DFT results

At the PBEsol level, chalcopyrite GaAgS2 (-1.2% axial strain in the [110] direction) (remark: without LO-TO splitting) shows a maximum zone-center phonon frequency (no LO-TO splitting) of 354 cm⁻¹. Measurements on unstrained GaAgS2 (I-42d) find a highest zone-centre phonon of 368 cm⁻¹ (a transverse E mode).